Calculated properties

Compound; Space group; System; Functional; Volume [Å³/atom]; experiment
corundum-type Ga2O3; -; (0001) plane strained biaxially by -2%; DFT (PBEsol); 9.5; unstrained Ga2O3 (C2/m): volume 10.44 Å³/atom (273 K, diffraction)
Pd4Se; P-421c; +1% biaxial strain in the (001) plane; DFT (PBEsol); 15.5; -
Cr3P; I-42m, tetragonal; (110) plane strained biaxially by -2%; PET-OMat-S (machine-learned potential); 11.2; -
Ca; Im-3m, cubic; -; DFT (PBEsol); 40.4; Ca (Fm-3m): volume 43.34 Å³/atom (diffraction)
SnBi2Te4; I-4m2, tetragonal; uniaxially strained by -1% along [001]; MACE-MPA-0 (machine-learned potential); 35.4; -
In2Ga2AlAs5; R3m; -; PET-MAD-S 1.6 (machine-learned potential); 25.1; -
SrSnO3; P63/mmc; -; DFT (PBEsol); 15.0; SrSnO3 (Pnma): volume 13.13 Å³/atom (diffraction)
NbSnPtS6; Cm; -0.8% biaxial strain in the (010) plane; PBE+D3(BJ); 19.6; -
InGaSSe; P3m1; -; PBE+D3(BJ); 25.2; -
ordered Sn0.2Si0.8C; I-4m2, tetragonal; at 10 GPa; GFN1-xTB (tight binding); 11.1; -
CoSe; P63/mmc, hexagonal; at 8 GPa; DFT (r2SCAN); 13.7; CoSe (P63/mmc) at ambient pressure: volume 15.12 Å³/atom (diffraction)
Co3Pd2Ni3; Pm, monoclinic; (001) plane strained biaxially by +2%; DFT (PBE); 12.5; -
Ga8TeSe7; P3m1; +0.5% uniaxial strain along [11-20]; PBE+D3(BJ); 25.2; -
EuLa3Rh2Al14; Imm2; -; PBE+U; 20.9; -
LaYLu2O6; P-3m1, trigonal; -; MACE-MPA-0 (machine-learned potential); 15.5; -
ZrTi2VSi4; Pmm2, orthorhombic; -; PET-OMAD-S (machine-learned potential); 15.0; -